Simulation summary

Q: What does PBE give for NbSrO3 (space group Pm-3m) (on the lattice of SrFeO3)?
A: The VRH shear modulus G is 126.6 GPa, the polycrystalline Young's modulus (Hill) is 338.2 GPa, the elastic stiffness constant C11 is 691.8 GPa, the elastic stiffness constant C12 is 169.9 GPa, the elastic stiffness constant C44 is 74.38 GPa and the Poisson's ratio (Voigt–Reuss–Hill average) is 0.336.

Task: estimate the SevenNet-l3i5 (machine-learned potential) result for VWRu2O8 (space group Cmmm).
Answer: VRH shear modulus G 72.90 GPa, polycrystalline Young's modulus (Hill) 197.4 GPa, Poisson's ratio (Voigt–Reuss–Hill average) 0.354, polycrystalline longitudinal elastic wave velocity v_l 6.766 km/s, v_t (polycrystal) 3.219 km/s and Θ_D (elastic) 483.1 K

Task: estimate the PET-MAD-S 1.6 (machine-learned potential) result for ordered Na0.6Li0.4F (space group R-3m).
Answer: VRH shear modulus G 30.61 GPa, polycrystalline Young's modulus (Hill) 78.29 GPa, elastic stiffness constant C11 90.58 GPa, elastic stiffness constant C12 45.27 GPa, elastic stiffness constant C13 36.94 GPa and elastic stiffness constant C33 112.2 GPa

Q: What does MACE-MPA-0 (machine-learned potential) give for Y2GaN3 (space group P3m1)?
A: The VRH shear modulus G is 25.87 GPa, the polycrystalline Young's modulus (Hill) is 71.21 GPa, the elastic stiffness constant C11 is 150.5 GPa, the elastic stiffness constant C12 is 81.97 GPa, the elastic stiffness constant C13 is 93.55 GPa and the elastic stiffness constant C33 is 89.60 GPa.

Q: What does PET-OMat-S (machine-learned potential) give for cadmium sulfide (CdS) (space group Fm-3m) (on the lattice of MnS)?
A: The VRH shear modulus G is 41.61 GPa, the polycrystalline Young's modulus (Hill) is 118.2 GPa, the elastic stiffness constant C11 is 474.7 GPa, the elastic stiffness constant C12 is 136.6 GPa, the elastic stiffness constant C44 is 7.02 GPa and the Poisson's ratio (Voigt–Reuss–Hill average) is 0.421.
Measurements on unstrained CdS (P63mc) find a Young's modulus of 45 GPa. Measurements on unstrained CdS (hexagonal, P63mc) find a shear modulus of 15 GPa (293 K, polycrystal average from single-crystal data) and a Poisson's ratio of 0.38 (polycrystal, 293 K).

Task: estimate the PET-OMat-S (machine-learned potential) result for Ni3PdGeSi (space group P3m1).
Answer: VRH shear modulus G 52.38 GPa, polycrystalline Young's modulus (Hill) 142.5 GPa, elastic stiffness constant C11 282.0 GPa, elastic stiffness constant C12 184.4 GPa, elastic stiffness constant C13 114.4 GPa and elastic stiffness constant C33 199.8 GPa

Q: What does PET-OMAD-S (machine-learned potential) give for Ga2InP2Sb (space group P3m1)?
A: The VRH shear modulus G is 26.38 GPa, the polycrystalline Young's modulus (Hill) is 69.12 GPa, the elastic stiffness constant C11 is 91.94 GPa, the elastic stiffness constant C12 is 44.59 GPa, the elastic stiffness constant C13 is 36.96 GPa and the elastic stiffness constant C33 is 128.5 GPa.

Q: What does LDA give for Ga3P2As (space group P3m1) (on the lattice of In3P2As) (remark: doubtful)?
A: The VRH shear modulus G is 33.96 GPa, the polycrystalline Young's modulus (Hill) is 68.03 GPa, the elastic stiffness constant C11 is 68.99 GPa, the elastic stiffness constant C12 is 2.54 GPa, the elastic stiffness constant C13 is -3.29 GPa and the elastic stiffness constant C33 is 74.94 GPa.

Q: What does PET-MAD-S 1.6+D3(BJ) (machine-learned potential) give for strontium titanate (SrTiO3) (space group Pm-3m) (on the lattice of SrHfO3)?
A: The VRH shear modulus G is 76.78 GPa, the polycrystalline Young's modulus (Hill) is 179.0 GPa, the elastic stiffness constant C11 is 167.4 GPa, the elastic stiffness constant C12 is 50.15 GPa, the elastic stiffness constant C44 is 91.95 GPa and the Poisson's ratio (Voigt–Reuss–Hill average) is 0.166.
Experiment gives unstrained SrTiO3 (Pm-3m) a shear modulus of 116.8 GPa, a Young's modulus of 285 GPa and a Poisson's ratio of 0.23. Experiment gives unstrained SrTiO3 (cubic perovskite, Pm-3m) a C11 of 322 GPa (resonant ultrasound spectroscopy). Experiment gives unstrained SrTiO3 (cubic, Pm-3m) a C12 of 102.5 GPa (single crystal) and a C44 of 121.5 GPa (single crystal, 298 K).

Task: estimate the MACE-MPA-0 (machine-learned potential) result for RhZr (space group Pm-3m).
Answer: VRH shear modulus G 30.92 GPa, polycrystalline Young's modulus (Hill) 87.15 GPa, elastic stiffness constant C11 190.8 GPa, elastic stiffness constant C12 144.8 GPa, elastic stiffness constant C44 37.71 GPa and Poisson's ratio (Voigt–Reuss–Hill average) 0.409

Task: estimate the MACE-MPA-0 (machine-learned potential) result for GaScO3 (space group C2/m).
Answer: VRH shear modulus G 68.00 GPa, polycrystalline Young's modulus (Hill) 177.0 GPa, Poisson's ratio (Voigt–Reuss–Hill average) 0.301, polycrystalline longitudinal elastic wave velocity v_l 7.329 km/s, v_t (polycrystal) 3.908 km/s and Θ_D (elastic) 565.6 K

Q: What does PBE+D3 give for wurtzite InN (space group P63mc) (remark: doubtful)?
A: The VRH shear modulus G is 50.70 GPa, the polycrystalline Young's modulus (Hill) is 134.0 GPa, the elastic stiffness constant C11 is 198.7 GPa, the elastic stiffness constant C12 is 99.21 GPa, the elastic stiffness constant C13 is 79.50 GPa and the elastic stiffness constant C33 is 214.9 GPa.
Measurements on InN (P63mc) find a C12 of 104 GPa (298 K). Measurements on InN (P63mc) find a C11 of 225 GPa (film, grazing-incidence inelastic x-ray scattering), a C13 of 108 GPa (film, grazing-incidence inelastic x-ray scattering) and a C33 of 265 GPa (film, grazing-incidence inelastic x-ray scattering).

Task: estimate the PBE result for BaCaTi2O6 (space group Fm-3m).
Answer: VRH shear modulus G 106.1 GPa, polycrystalline Young's modulus (Hill) 263.0 GPa, elastic stiffness constant C11 301.6 GPa, elastic stiffness constant C12 101.6 GPa and elastic stiffness constant C44 110.4 GPa

Task: estimate the PET-OMat-S (machine-learned potential) result for MnCrSi2 (space group Pmn2_1).
Answer: VRH shear modulus G 79.55 GPa and polycrystalline Young's modulus (Hill) 205.3 GPa

Task: estimate the PET-OMAD-S (machine-learned potential) result for Ge5Sn7 (space group P3m1).
Answer: VRH shear modulus G 20.08 GPa, polycrystalline Young's modulus (Hill) 52.53 GPa, elastic stiffness constant C11 72.36 GPa, elastic stiffness constant C12 31.74 GPa, elastic stiffness constant C13 28.34 GPa and elastic stiffness constant C33 89.98 GPa

Q: What does CHGNet 0.3.0 (machine-learned potential) give for SnFe3 (space group Pm-3m) (on the lattice of Fe3Ga)?
A: The VRH shear modulus G is 49.39 GPa, the polycrystalline Young's modulus (Hill) is 135.5 GPa, the elastic stiffness constant C11 is 197.0 GPa, the elastic stiffness constant C12 is 165.5 GPa, the elastic stiffness constant C44 is 101.0 GPa and the Poisson's ratio (Voigt–Reuss–Hill average) is 0.372.

Task: estimate the PBEsol result for Pb2BaP2 (space group P-3m1).
Answer: VRH shear modulus G 15.34 GPa, polycrystalline Young's modulus (Hill) 39.77 GPa, elastic stiffness constant C11 69.90 GPa, elastic stiffness constant C12 24.78 GPa, elastic stiffness constant C13 17.10 GPa and elastic stiffness constant C33 44.51 GPa

Task: estimate the SevenNet-l3i5+D3(BJ) (machine-learned potential) result for Al5GaN6 (space group R3).
Answer: VRH shear modulus G 112.2 GPa, polycrystalline Young's modulus (Hill) 283.5 GPa, elastic stiffness constant C11 364.1 GPa, elastic stiffness constant C12 142.9 GPa, elastic stiffness constant C13 106.6 GPa and elastic stiffness constant C33 361.3 GPa

Task: estimate the PET-MAD-S 1.6 (machine-learned potential) result for ordered Sn0.5Ge0.25Si0.25 (space group P3m1).
Answer: VRH shear modulus G 28.97 GPa, polycrystalline Young's modulus (Hill) 73.78 GPa, elastic stiffness constant C11 96.67 GPa, elastic stiffness constant C12 39.14 GPa, elastic stiffness constant C13 25.69 GPa and elastic stiffness constant C33 113.5 GPa

Task: estimate the MACE-MPA-0 (machine-learned potential) result for GeNbO4 (space group R-3m).
Answer: VRH shear modulus G 76.63 GPa, polycrystalline Young's modulus (Hill) 204.3 GPa, elastic stiffness constant C11 334.1 GPa, elastic stiffness constant C12 140.2 GPa, elastic stiffness constant C13 163.8 GPa and elastic stiffness constant C33 243.2 GPa

Task: estimate the PET-OMAD-S+D3(BJ) (machine-learned potential) result for GaCuI4 (space group P2/m).
Answer: VRH shear modulus G 12.30 GPa, polycrystalline Young's modulus (Hill) 32.72 GPa and Poisson's ratio (Voigt–Reuss–Hill average) 0.330

Q: What does r2SCAN give for Ag2H6SeSO10 (space group P1)?
A: The VRH shear modulus G is 7.15 GPa, the polycrystalline Young's modulus (Hill) is 19.98 GPa, the Poisson's ratio (Voigt–Reuss–Hill average) is 0.396, the polycrystalline longitudinal elastic wave velocity v_l is 3.441 km/s and the v_t (polycrystal) is 1.426 km/s.

Task: estimate the Stillinger-Weber (force field) result for ordered Cd0.5Zn0.5Se (space group Pmc2_1).
Answer: VRH shear modulus G 29.67 GPa, polycrystalline Young's modulus (Hill) 76.29 GPa, Poisson's ratio (Voigt–Reuss–Hill average) 0.285, polycrystalline longitudinal elastic wave velocity v_l 4.220 km/s, v_t (polycrystal) 2.312 km/s and Θ_D (elastic) 262.1 K

Task: estimate the PBE result for CsBaClBr2 (space group P4/mmm).
Answer: VRH shear modulus G 6.35 GPa, polycrystalline Young's modulus (Hill) 16.73 GPa, elastic stiffness constant C11 35.49 GPa, elastic stiffness constant C12 4.33 GPa and elastic stiffness constant C13 4.34 GPa